{"compound": "ordered CdS0.6Te0.4", "space_group": "No. 119", "method": "Stillinger-Weber (force field)", "V/N [A^3/atom]": 28}
{"compound": "LaTi2Ge4 (lanthanum titanium germanide)", "space_group": "No. 139", "method": "PET-OMat-S (machine-learned potential)", "c11 [GPa]": 104.8, "c12 [GPa]": 117.5, "c13 [GPa]": 52.55, "c33 [GPa]": 178.6, "c44 [GPa]": 30.04}
{"compound": "Al6P3As2Sb", "space_group": "No. 156", "method": "r²SCAN", "crystallographic density Dx [g/cc]": 3.213, "average nearest-neighbor distance ⟨dNN⟩ [Å]": 2.420, "unit-cell edge length a [Å]": 3.989, "c [Å]": 19.74, "average of the 4 shortest interatomic distances from the Al site [Å]": 2.453}
{"compound": "Lu2AgSn intermetallic", "space_group": "No. 225", "method": "r2SCAN-L", "density of electronic states g(E) within roughly 0.2 eV on either side of the Fermi level [states/eV per atom]": 0.921, "⟨vF⟩ [10⁵ m/s]": 3.301}
{"compound": "SrPt3Sn2 intermetallic", "space_group": "No. 191", "method": "PBEsol", "c33 [GPa]": 263.7, "c44 [GPa]": 41.47, "Poisson's ratio (Hill)": 0.358, "aggregate compressional wave velocity VP [km/s]": 3.700, "S-wave velocity of the polycrystalline material [km/s]": 1.741, "Debye temperature from elastic constants [K]": 212.3}
{"compound": "Ba2FeInO6 (barium iron indium oxide)", "space_group": "No. 225", "method": "HSE06", "remark": "not the ground state", "lowest zone-centre optic mode frequency (negative when imaginary) [cm⁻¹]": 120.3}
{"compound": "Rb2NaKH4 (rubidium sodium potassium hydride)", "space_group": "No. 65", "method": "BEEF-vdW", "electron effective mass m* [m0]": 0.53}
{"compound": "Zn2AsI", "space_group": "No. 122", "method": "r²SCAN", "static k value": 13}
{"compound": "Ruddlesden-Popper Sr2TiO4", "space_group": "I4/mmm", "method": "rigid-ion Morse (force field)", "V/N [A^3/atom]": 14, "observed": "volume = 13.58 Å³/atom (diffraction)"}
{"compound": "CaZnPH", "space_group": "No. 166", "method": "r²SCAN", "harmonic mean of the directional hole effective masses [m0]": 0.322}
{"compound": "RaBaSe2 (radium barium selenide)", "space_group": "No. 166", "method": "r2SCAN+SOC", "formation energy [eV per atom]": -2.3}
{"compound": "Ti3Mo2 intermetallic", "space_group": "No. 166", "system": "+2% (0001) biaxial strain", "method": "EAM (force field)", "remark": "without LO-TO splitting", "highest optical phonon frequency at Γ [cm⁻¹]": 310}
{"compound": "KLu2NbO6 (potassium lutetium niobium oxide)", "space_group": "No. 146", "method": "SOGGA", "calculated minimum vertical band gap [eV]": 3.561}
{"compound": "MgLa2ZrO6 (magnesium lanthanum zirconium oxide)", "space_group": "No. 148", "method": "SCAN", "electron effective mass m* [m0]": 1.95}
{"compound": "Ir2AsPO8", "space_group": "Imm2", "method": "PBEsol", "remark": "doubtful", "V/N [A^3/atom]": 10}
{"compound": "Mg4SSe3", "space_group": "Pm-3m", "system": "-0.8% uniaxial strain along [110]", "method": "r²SCAN", "remark": "doubtful: the k-mesh, or the interpolation on it, may be too coarse", "Tr(κL)/3 at 300 K [W/m·K]": 7.454, "average lattice thermal conductivity of the isotopically pure crystal at 300 K [W/m·K]": 7.547}
{"compound": "half-Heusler YPdSb", "space_group": "No. 216", "method": "rSCAN", "calculated Eg [eV]": 0.3}
{"compound": "NbCrCo intermetallic", "space_group": "No. 74", "system": "pressurized to 6 GPa", "method": "BEEF-vdW", "V/N [A^3/atom]": 13}
{"compound": "AlAs (aluminum arsenide)", "space_group": "No. 136", "system": "uniaxial strain ε = -1.2% along [110]", "method": "PET-OMat-S (machine-learned potential)", "Tr(κL)/3 at 300 K [W/m·K]": 24.70, "lattice contribution to the thermal conductivity normal to the c axis at 300 K [W/m·K]": 20.60, "c-axis phonon thermal conductivity κph at T = 300 K [W/m·K]": 32.90, "average lattice thermal conductivity of the isotopically pure crystal at 300 K [W/m·K]": 24.70, "observed": "unstrained AlAs (F-43m): thermal conductivity = 84 W/(m K) (bulk, approximate value); unstrained AlAs (zincblende, F-43m): thermal conductivity = 91 W/(m K) (300 K), thermal conductivity = 0.8 W/(cm K), or 80 W/(m K)"}
{"compound": "HfZr2SSe5", "space_group": "No. 156", "method": "rVV10", "harmonic mean of the directional hole effective masses [m0]": 0.264}
{"compound": "Y2Cu2Te", "space_group": "P-6m2", "method": "r²SCAN", "density of electronic states g(E) within roughly 0.2 eV on either side of the Fermi level [states/eV per atom]": 0.596, "ħω_p (directional average) [eV]": 3.283, "free-carrier plasma energy in the ab plane [eV]": 3.905, "Drude ħω_p (c-axis component) [eV]": 1.356, "bulk resistivity × MFP, directional mean [10⁻¹⁶ Ω m²]": 19.80, "product of resistivity and electron mean free path in the ab plane [10⁻¹⁶ Ω m²]": 14.70}
{"compound": "Ca5Se4Te", "space_group": "I4/m", "method": "PBEsol", "static k value": 13}
{"compound": "Zr2WAu intermetallic", "space_group": "No. 225", "method": "r²SCAN", "crystallographic density Dx [g/cc]": 12.24, "average nearest-neighbor distance ⟨dNN⟩ [Å]": 2.917, "unit-cell edge length a [Å]": 6.737, "average of the 8 shortest interatomic distances from the W site [Å]": 2.917}
{"compound": "ScIn3Se4Te2", "space_group": "Cm", "method": "r2SCAN+D3(BJ)", "remark": "without LO-TO splitting", "highest optical phonon frequency at Γ [cm⁻¹]": 250}
{"compound": "Mo2InSn3", "space_group": "Fmm2", "method": "HSE06", "V/N [A^3/atom]": 21}
{"compound": "Cd3HgSe4", "space_group": "Cm", "method": "r²SCAN", "V/N [A^3/atom]": 29}
{"compound": "Ag8CuNi intermetallic", "space_group": "No. 65", "method": "EAM (force field)", "V/N [A^3/atom]": 16}
{"compound": "MgCd2HgS4 (magnesium cadmium mercury sulfide)", "space_group": "No. 121", "system": "under biaxial strain of +1% in the (001) plane, other dimensions fixed", "method": "PBEsol", "calculated minimum vertical band gap [eV]": 1.060}
{"compound": "MgZn2P2 (magnesium zinc phosphide)", "space_group": "No. 164", "method": "HSE06", "calculated Eg [eV]": 1.2}
{"compound": "ScZrRuRh intermetallic", "space_group": "No. 216", "method": "MACE-MPA-0 (machine-learned potential)", "remark": "without LO-TO splitting", "highest optical phonon frequency at Γ [cm⁻¹]": 233}
{"compound": "RbLi2BiBr3Cl3", "space_group": "No. 1", "method": "HISS", "calculated Eg [eV]": 4.8}
{"compound": "CaNbP2 (calcium niobium phosphide)", "space_group": "No. 166", "method": "PBEsol", "bulk modulus K [GPa]": 103}